compound, symmetry, case, lab value, method, remark, result
trigonal In5GaP5As, P3m1, "+2% biaxial strain in the (11-20) plane, other dimensions held", -, r²SCAN+SOC, -, total energy per atom referenced to zero strain 9.917 meV atom⁻¹; ⟨σ∥⟩ (tension positive) 3.021 GPa
orthorhombic Ru2C, Pnnm, -, -, AM05, -, E_form 0.30 eV/atom
rutile-type IrO2, -, -, "resistivity = 35 μΩ cm (rutile, bulk)", PBEsol, -, intrinsic resistivity at 300 K 7.9 uOhm cm
cubic Lu3SnC, Pm-3m, on the lattice of Sc3SnC, -, LDA, -, calculated bandgap energy 0.00 eV
Ag2CaSrCl6, R3, -, -, HSE06, doubtful: it includes the strain energy of another functional's geometry, E_form -1.80 eV/atom
tetragonal PtAlSi, P4/nmm, -, -, HSE06, doubtful: it includes the strain energy of another functional's geometry, E_form -0.81 eV/atom
Ba5Bi2O2, P4/mmm, -, -, LDA, -, calculated bandgap energy 0.00 eV
tetragonal Co4Ni2AlIn5, I4/mmm, -, -, vdW-DF-cx, -, E_form 0.01 eV/atom
tetragonal HfGe5N8, I-4, -, -, PBEsol, -, E_form -0.29 eV/atom
cubic Mn2CoSn, F-43m, -, "saturation moment per atom = 0.745 μB (polycrystal, 5 K, SQUID)", optB88-vdW, -, magnetic moment per atom 1.85 Bohr magnetons per atom
NbIr, P4/mmm, +0.8% biaxial strain in the (110) plane, unstrained NbIr (P4/mmm): volume = 15.68 Å³/atom (diffraction), r²SCAN, -, V/N 15.9 Å³/atom
monoclinic B2Al2PAs3, Cm, -, -, PBEsol, -, E_form -0.06 eV/atom
rhombohedral Ca2CdTeO6, R3, -, -, r²SCAN+D3(BJ), doubtful: it includes the strain energy of another functional's geometry, E_form -2.21 eV/atom
trigonal Hf2S3Te, P3m1, -, -, r²SCAN+rVV10, -, V/N 24.7 Å³/atom
cubic ScZnNiIn, F-43m, -, -, TPSS, -, V/N 16.1 Å³/atom
monoclinic PtSnSeS2, C2/m, -0.75% biaxial strain in the (010) plane, -, rVV10, without LO-TO splitting, highest-frequency Γ mode without LO–TO splitting 348 1/cm
hexagonal LaAuSb, P63mc, -, -, PBEsol, -, elastic constant C33 76.42 GPa; elastic constant C44 37.52 GPa; Drude plasma energy ħω_p averaged over directions 2.490 eV; intraband plasma frequency ωp (E ∥ ab) 1.585 eV; c-axis Drude plasma frequency 3.686 eV; directionally averaged resistivity–mean free path product 28.83 10⁻¹⁶ Ω m²
cubic TiWCr2, Fm-3m, -, -, r²SCAN, -, calculated bandgap energy 0.00 eV
orthorhombic TaAu5, Cmmm, -, -, r²SCAN+rVV10, -, E_form 0.07 eV/atom
trigonal Hf3Zr2S6Se4, P3m1, at 0.5 GPa, -, rev-vdW-DF2, doubtful: the gap is so narrow that the bands may be crossed or inverted, calculated bandgap energy 0.08 eV
tetragonal HfPt2Cu, P4/mmm, -, -, PBEsol, -, E_form -0.73 eV/atom
hexagonal Nb4GePN2, P-6m2, -, -, PET-OMat-S (machine-learned potential), -, G_Hill 80.53 GPa; modulus of elasticity (Hill average) 212.6 GPa; elastic constant C11 265.9 GPa; elastic constant C12 128.4 GPa; elastic constant C13 178.0 GPa; elastic constant C33 288.4 GPa
rhombohedral Nb2W3Al, R-3m, -, -, HSE06, -, lowest zone-center optical phonon frequency (negative if imaginary) 110.9 1/cm
orthorhombic W2Cr3Fe, Amm2, -, -, optB88-vdW, -, calculated bandgap energy 0.00 eV
tetragonal CoPd3, P4/mmm, -1% biaxial strain in the (001) plane, unstrained CoPd3 (phase not stated): saturation moment per atom = 0.84 μB, PBEsol+SOC, -, magnetic moment per atom 0.69 Bohr magnetons per atom
TaNb5N6, P-6m2, -, -, r²SCAN, -, intrinsic resistivity at 300 K 21.4 uOhm cm
beta-InSe, -, -0.5% uniaxial strain along [11-20], -, rVV10, -, total energy per atom referenced to zero strain 0.120 meV atom⁻¹; axial stress under uniaxial loading (tensile positive) -0.225 GPa
monoclinic Na2AcYTe4, P2/m, -, -, MS0, -, E_form -1.45 eV/atom
tetragonal SrAg2GaSi, I4mm, -, -, AM05, -, V/N 20.4 Å³/atom
cubic MgPtSn, F-43m, -, -, PBEsol, -, elastic constant C44 35.78 GPa; Poisson's ratio (Hill) 0.347; isotropic aggregate VP 4.036 km/s; transverse sound velocity vt of the polycrystalline aggregate 1.951 km/s; θD^el 238.1 K
MgTiCuZn, F-43m, at 20 GPa, -, PET-OMat-S (machine-learned potential), without LO-TO splitting, highest-frequency Γ mode without LO–TO splitting 353 1/cm
monoclinic Ca5MgSSe5, Cm, -, -, PBEsol, doubtful, electron effective mass 0.39 m0